Simulation summary

* α-trisilicon tetranitride: rev-vdW-DF2 computed max. energy gap near E_F 4.662 eV, computed E_LUMO − E_HOMO 4.662 eV; vs measured: optical gap 5.6 eV (powder, diffuse reflectance edge)
* HfO2 (Pca21), (100) surface, 10.4 Å film: GGA-PBEsol (remark: doubtful: the cells may differ in a second way, such as a distortion that only some of them made, so their differences needn't come from the stated change) ionization potential (IP) 7.18 eV
* SbNbTe4 (Pmn21): GGA-PBEsol (remark: doubtful: it includes the strain energy of another functional's geometry) ΔE_f -0.16 eV per atom
* orthorhombic ordered Zr0.5Ti0.5Si2 (F222), Zr-site Hf (HfZr), substitution level 1/6: r²SCAN near-Fermi-level density of states (DOS, window half-width ≈ 0.4 eV) 0.339 states/eV per atom
* CrO3 (Ama2), neutral O vacancy (site 3 of 3), 32-atom cell: DFT-LDA net magnetic moment of the simulation cell (spin only) 2 μB, largest on-site spin moment 0.785 μB
* trigonal MoSi2C3 (P3m1), neutral C-site vacancy (VC) (site 5 of 6), 48-site supercell: r²SCAN mean outward relaxation of the nearest neighbours around the defect -0.255 Å, largest atomic shift in the host crystal 0.281 Å
* SnGeS2Se2 (Pm), sheet, 1 layer: r2SCAN+rVV10 (remark: doubtful: it includes the strain energy of another functional's geometry) ΔE_f -0.29 eV per atom
* SnGeSi14 (P-42m), Ga substituting for Si (site 5 of 5), 1 in 28: GFN1-xTB (tight binding) computed E_LUMO − E_HOMO 0.000 eV
* orthorhombic NaMnH4 (010) surface (Cmmm), 13.5 Å slab: GGA-PBE near-Fermi-level density of states (DOS, window half-width ≈ 0.2 eV) 0.215 states/eV per atom, electron spin polarization in an energy window around E_F -71.46 %, largest on-site spin moment 2.896 μB
* rhombohedral Sc2YInO6 (R3), neutral In self-interstitial (In_i), 40-site supercell: PBE0 (remark: doubtful) computed max. energy gap near E_F 2.049 eV
* monoclinic ordered YScAl0.5Ga0.5N3 (C2): vdW-DF-C09 hole eff. mass (directional harmonic avg.) 0.430 m0
* trigonal ordered Sc0.25Ga0.25Al0.5N (P3m1), neutral Al on the Ga site (AlGa), supercell size: 32 atoms, reference: pure elements: MACE-MPA-0 (machine-learned potential) formation energy -1.81 eV